DFT results

* TiWN2 (P4/mmm, tetragonal): optB86b-vdW volume 9.8 Å^3/atom
* Na3As (Fm-3m): PET-OMat-S (machine-learned potential) volume 23.2 Å^3/atom [observed: Na3As (P63/mmc): volume = 25.17 Å³/atom (diffraction)]
* TiGeO4 (Cmmm): PBEsol volume 9.9 Å^3/atom
* HfTiMo2Si8 (Pm): r²SCAN volume 14.7 Å^3/atom
* SrMg2Sb2 (P-3m1, trigonal): PET-OMat-S (machine-learned potential) volume 30.8 Å^3/atom [observed: volume = 29.96 Å³/atom (diffraction)]
* half-Heusler LiAlGe: PBEsol volume 17.8 Å^3/atom [observed: volume = 17.81 Å³/atom (293 K, diffraction)]
* MgZn5O6 (Cm), -1.6% biaxial strain in the (001) plane: rigid-ion Morse (force field) volume 11.5 Å^3/atom
* cubic CaVO3 (Pm-3m, cubic): LDA volume 10.3 Å^3/atom
* Te2Se7 (P1), at 2 GPa: PBEsol volume 24.2 Å^3/atom
* LaAs (lanthanum monoarsenide) (P63/mmc, hexagonal), starting from the wurtzite structure: PBEsol volume 34.8 Å^3/atom [observed: LaAs (Fm-3m): volume = 28.72 Å³/atom (diffraction)]
* In2PAs (R3m), +1.2% biaxial strain in the (11-20) plane: PBE volume 28.5 Å^3/atom
* Ti2TaPd3Ge3 (Amm2, orthorhombic), +3% biaxial strain parallel to (100): PET-OMat-S (machine-learned potential) volume 16.1 Å^3/atom
* Ga2AlP3 (P3m1, trigonal): GFN1-xTB (tight binding) volume 22.1 Å^3/atom
* Ba2BiTaO6 (R-3, rhombohedral), -1.5% biaxial strain parallel to (10-10): CHGNet 0.3.0 (machine-learned potential) volume 16.1 Å^3/atom
* In3NPAs (P3m1, trigonal): PET-OMat-S (machine-learned potential) volume 23.8 Å^3/atom
* V2W3C2N3 (Pm, monoclinic), +1.5% biaxial strain parallel to (001): CHGNet 0.3.0 (machine-learned potential) volume 9.9 Å^3/atom
* Sr2HfSnO6 (P4/mmm), at 2.5 GPa: PBEsol volume 13.4 Å^3/atom
* BaGe (barium monogermanide) (Cmcm, orthorhombic), -1% [100] uniaxial strain: PBE volume 33.7 Å^3/atom [observed: unstrained BaGe (Cmcm): volume = 32.45 Å³/atom (diffraction)]
* Cu2InAlO4 (P-6m2, hexagonal): PBEsol volume 11.8 Å^3/atom
* Ir2Cu3Al3 (P-6m2, hexagonal), P = 6 GPa: PET-OMAD-S (machine-learned potential) volume 13.8 Å^3/atom
* Se (elemental selenium) (P21/c, monoclinic), -0.5% biaxial strain parallel to (001): MACE-MPA-0+D3(BJ) (machine-learned potential) volume 31.2 Å^3/atom [observed: unstrained Se (P21/c): volume = 29.81 Å³/atom (299 K, diffraction)]
* Y2HfTiO7 (Cm, monoclinic), P = 10 GPa: r²SCAN volume 11.8 Å^3/atom
* AgIn2 (R3m), at 0.5 GPa: PBE volume 23.5 Å^3/atom [observed: AgIn2 (I4/mcm) at ambient pressure: volume = 22.17 Å³/atom (diffraction)]
* AgSn (Pmmn, orthorhombic): PBE volume 22.5 Å^3/atom
* HgZn3S4 (Pm, monoclinic): PBEsol volume 20.6 Å^3/atom
* TiMoCo4 (F-43m, cubic): PBE volume 12.1 Å^3/atom
* MnFeNi2 (Pmmm, orthorhombic), -1% biaxial strain parallel to (100): MEAM (force field) volume 11.5 Å^3/atom
* LuNaO2 (R-3m), at 1.5 GPa: PBEsol volume 15.7 Å^3/atom
* ScGa2Al2N5 (R3m, rhombohedral), P = 10 GPa: PET-OMAD-S (machine-learned potential) volume 11.0 Å^3/atom
* GeSi2N4 (Pm, monoclinic), +1.5% [100] uniaxial strain: GFN1-xTB (tight binding) volume 11.9 Å^3/atom
* BAl3AsSb3 (R3m, rhombohedral): PBE volume 25.6 Å^3/atom
* Na2HgSiO4 (C2221, orthorhombic): r²SCAN volume 14.4 Å^3/atom